Task: estimate the HSE06 result for Mg2Pb3S3Se2 (space group R-3m).
Answer: calculated minimum direct energy gap 1.383 eV and hole conductivity effective mass (directional harmonic mean) 0.254 mₑ

Task: estimate the HISS+SOC result for RbAu2PSe4 (space group I222, #23).
Answer: B0 15 GPa

Task: estimate the PBEsol result for HfZr2Zn3 (space group P4/mmm, #123) (remark: doubtful).
Answer: free-carrier plasma energy averaged over all directions 1.806 eV and bare in-plane plasma frequency ωp,ab 1.875 eV

Task: estimate the WC result for Sr2PdSe (space group R-3m, #166) (in the unit cell of Ba2PdSe).
Answer: calculated band gap Eg 0.7 eV

Q: What does r2SCAN give for La2Rh (space group Fm-3m, #225)?
A: The volume is 30 Å^3/atom.

Task: estimate the r²SCAN+rVV10 result for lead orthogermanate (space group P1, #1).
Answer: electron effective mass 0.77 mₑ

Task: estimate the PET-MAD-S 1.6+D3(BJ) (machine-learned potential) result for CsSnFBr2 (space group P21/m, #11).
Answer: B0 18 GPa

Q: What does HSE06 give for Ti3Pt (space group Pm-3n, #223) ([001]–[110] shear strain: +4.5%) (remark: without LO-TO splitting)?
A: The highest-frequency Γ mode without LO–TO splitting is 312 cm-1.

Q: What does PBEsol give for Cs2GeF2Cl4 (space group I4/mmm, #139) (3 GPa)?
A: The calculated minimum direct energy gap is 2.554 eV.

Q: What does HSE06 give for SrGe4O9 (space group C2, #5)?
A: The calculated band gap Eg is 5.0 eV.

Task: estimate the HSE06 result for BeMn3O6 (space group R3, #146).
Answer: volume 10 Å^3/atom

Q: What does WC give for ScTiSi (space group P4/nmm, #129)?
A: The volume is 18 Å^3/atom.

Q: What does PBEsol give for Ru2GaP (space group P4/mmm, #123)?
A: The C13 is 162.8 GPa, the C33 is 380.2 GPa, the C44 is 78.60 GPa, the free-carrier plasma energy averaged over all directions is 6.278 eV, the bare in-plane plasma frequency ωp,ab is 6.695 eV and the Drude plasma frequency for light polarized along c is 5.348 eV.

Q: What does HSE06 give for Mg2STe (space group P3m1, #156) (4 GPa)?
A: The calculated band gap Eg is 2.5 eV.

Q: What does r2SCAN give for copper selenophosphate (space group P-43m, #215) (biaxial ε∥ = +1%, (001) plane) (remark: without LO-TO splitting)?
A: The highest-frequency Γ mode without LO–TO splitting is 316 cm-1.

Task: estimate the r²SCAN+D3(BJ)-ATM result for Na2ThCl6 (space group P-31m).
Answer: average high-frequency dielectric constant 2.619, n∞ (orientational average) 1.618 and optical birefringence (extraordinary minus ordinary) -0.055

Task: estimate the SCAN+rVV10 result for CaCu2P2 (space group P-3m1).
Answer: ΔEf -0.6 eV atom⁻¹

Q: What does PBEsol give for RhIn2 (space group Fm-3m, #225)?
A: The theoretical density is 8.887 g/cm³, the nearest-neighbor distance averaged over all atoms is 2.723 Å, the a-axis lattice constant is 6.287 Å and the min. NN distance for Rh is 2.723 Å.

Q: What does rVV10 give for CSbO3 (space group R-3m, #166)?
A: The volume is 13 Å^3/atom.

Q: What does PBEsol give for B3PAsSb (space group P3m1, #156)?
A: The hole conductivity effective mass (directional harmonic mean) is 0.267 mₑ, the VRH shear modulus G is 114.3 GPa, the Young's modulus (Voigt–Reuss–Hill average) is 266.5 GPa, the C11 is 292.4 GPa and the C12 is 55.51 GPa.

Q: What does PBEsol give for TaW2MoP4 (space group Pmm2, #25)?
A: The B0 is 242 GPa.

Q: What does PBEsol give for MgNiSi (space group P4/nmm, #129)?
A: The ΔEf is -0.4 eV atom⁻¹.

As measured, MoAs2 (C2) has a volume of 16.77 Å³/atom (diffraction).
Task: estimate the r2SCAN result for molybdenum diarsenide (space group C2/m, #12).
Answer: volume 17 Å^3/atom

Task: estimate the r2SCAN result for CaMgIn (space group P4/nmm, #129) (2 GPa).
Answer: volume change -4.708 %